DFT results

## ZnWO3 [#15]
r²SCAN+U results
magnetic moment: 0.00 μB per atom

## TaCo [#221]
r2SCAN meta-GGA results
calculated density: 13.75 g/cm^3
E_coh: 6.55 eV/atom
electronic density of states at the Fermi level N(EF): 0.279 per eV per atom

## InBi2Te [P-3m1]
r²SCAN+rVV10 results
volume: 36.5 A^3/atom

## BeSc2SiO6 [P21/c]
r2SCAN meta-GGA results
calculated density: 4.32 g/cm^3
energy above the lowest-energy combination of other phases: 202 meV/atom
E_coh: 6.61 eV/atom

## NiAs-type MnO [#194]
r²SCAN+U results
modulus of rigidity: 58 GPa
elastic modulus (E): 155 GPa
measured: MnO (cubic, Fm-3m): Young's modulus = 173 GPa (polycrystal, 293 K, isotropic average from single-crystal data); MnO (rock salt, Fm-3m): shear modulus = 69 GPa (280 K, Hill average of single-crystal constants, pulse ultrasonics)

## Ca4NiO5 [#129]
r²SCAN+U results
maximum on-site magnetic moment: 1.65 μ_B
saturation magnetic polarisation Js: 0.00 T
energy gain of the FM state over the most stable alternative spin configuration: -61 meV per magnetic atom

## MnFeGe [#164]
r2SCAN meta-GGA results
remark: not an altermagnet, but too close in energy to one to be ranked
current spin polarization along the optimal direction: 0.00 %
largest altermagnetic splitting between spin-up and spin-down bands: 0.00 eV
mean altermagnetic spin-splitting energy ⟨ΔE⟩: 0.000 eV

## La2MnIrN4 [I41/acd]
r2SCAN meta-GGA results
E_f: -0.96 eV/atom

## GdY3RuCl5 [#1]
r²SCAN+U results
E_f: -1.76 eV/atom

## RhInSb2 [Cmce]
r²SCAN+rVV10 results
volume: 21.9 A^3/atom

## L21 Co2FeAl
r2SCAN meta-GGA results
volume: 11.3 A^3/atom

## LaSbS(111) surface [#129]
r²SCAN+rVV10 results
γ_surf: 0.76 J/m2

## GeSbAsSe5 [#19]
r²SCAN+rVV10 results
calculated density: 5.18 g/cm^3
energy above the lowest-energy combination of other phases: 8 meV/atom
E_coh: 3.17 eV/atom

## Li2Pd [#225]
r2SCAN meta-GGA results
volume: 17.6 A^3/atom
measured: Li2Pd (P6/mmm): volume = 14.02 Å³/atom (diffraction)

## Fe3In2O6 [#2]
r²SCAN+U results
maximum on-site magnetic moment: 3.40 μ_B
saturation magnetic polarisation Js: 0.00 T
energy gain of the FM state over the most stable alternative spin configuration: -14 meV per magnetic atom

## SrZnNiO3 [#59]
r²SCAN+U results
calculated density: 6.04 g/cm^3
energy above the lowest-energy combination of other phases: 68 meV/atom